ZnRe2O8 (P-3m1): theory against experiment

Lattice constant a
- calculated, r2SCAN+D3(BJ): 5.733 Å
- measured: 5.731 Å (single crystal, 295 K, single-crystal X-ray diffraction)